Experimentally, TiPd3 (Pm-3m) has a volume of 13.94 Å³/atom (diffraction). According to DFT-r2SCAN, L12 TiPd$_{3}$ has a volume of 15 Å³/atom. According to r2SCAN+rVV10, BaHfBr6 in C2/m has a volume of 34 Å³/atom. According to DFT-r2SCAN, IrPd$_{3}$Al$_{4}$ in R3 has a volume of 14 Å³/atom. At the r2SCAN+U level, Ra2CuO3 in Immm shows a volume of 18 Å³/atom. According to r2SCAN+U, Li2MnCrO4 in C2/c has a volume of 9 Å³/atom. According to DFT-r2SCAN, Pb2LaSbO6 in R-3 has a volume of 16 Å³/atom. According to DFT-r2SCAN, Cs$_{3}$ZnF$_{5}$ in I4/mcm has a volume of 22 Å³/atom. Experimentally, CsGaBP2O8(OH) (P21/c) has a volume of 12.50 Å³/atom (295 K, diffraction). According to DFT-r2SCAN, CsGaBP$_{2}$O$_{8}$(OH) in P2$_{1}$/c has a volume of 13 Å³/atom. Experimentally, C4H14Cl2N2O6Zn (C2/c) has a volume of 9.82 Å³/atom (293 K, diffraction). At the r2SCAN+rVV10 level, C$_{4}$H$_{14}$Cl$_{2}$N$_{2}$O$_{6}$Zn in C2/c shows a volume of 9 Å³/atom. According to r2SCAN+rVV10, ordered K$_{0.5}$Li$_{0.5}$PuTe$_{2}$ in Cmcm has a volume of 33 Å³/atom. At the r2SCAN+rVV10 level, Ba$_{3}$Bi$_{2}$F in Cmcm shows a volume of 36 Å³/atom. At the DFT-r2SCAN level, Sr$_{2}$InGeS$_{5}$ in Cmc2$_{1}$ shows a volume of 24 Å³/atom. At the DFT-r2SCAN level, TiP$_{3}$TeO$_{12}$ in R3c shows a volume of 14 Å³/atom. At the DFT-r2SCAN level, CoNi$_{3}$Rh$_{2}$ in C2/m shows a volume of 12 Å³/atom. At the r2SCAN+rVV10 level, La3ScSe6 in Cmc21 shows a volume of 30 Å³/atom. As measured, Hg4As2O7 (Pnma) has a volume of 16.95 Å³/atom (diffraction). At the DFT-r2SCAN level, Hg$_{4}$As$_{2}$O$_{7}$ in Pnma shows a volume of 17 Å³/atom. At the r2SCAN+rVV10 level, triclinic C15H8BrNS2 in P-1 shows a volume of 12 Å³/atom. According to DFT-r2SCAN, Mg5Ag4Bi in P4/mmm has a volume of 20 Å³/atom. At the DFT-r2SCAN level, ordered Mg$_{0.5}$Hg$_{0.5}$S in Cm shows a volume of 22 Å³/atom. At the DFT-r2SCAN level, BaMg$_{6}$Zn$_{6}$ in Immm shows a volume of 20 Å³/atom. At the r2SCAN+rVV10 level, AuAlSe$_{2}$ in I-42m shows a volume of 25 Å³/atom. Measurements on SrNi2(PO4)2 (P-1) find a volume of 11.50 Å³/atom (diffraction). At the r2SCAN+U level, SrNi$_{2}$(PO$_{4}$)$_{2}$ in R-3 shows a volume of 11 Å³/atom. In experiments on C4H5N3O4S (P21/c), the volume is 10.30 Å³/atom (150 K, diffraction). At the r2SCAN+rVV10 level, C$_{4}$H$_{5}$N$_{3}$O$_{4}$S in P2$_{1}$/c shows a volume of 10 Å³/atom. At the r2SCAN+U+rVV10 level, RbMgVBr$_{6}$ in C2 shows a volume of 33 Å³/atom.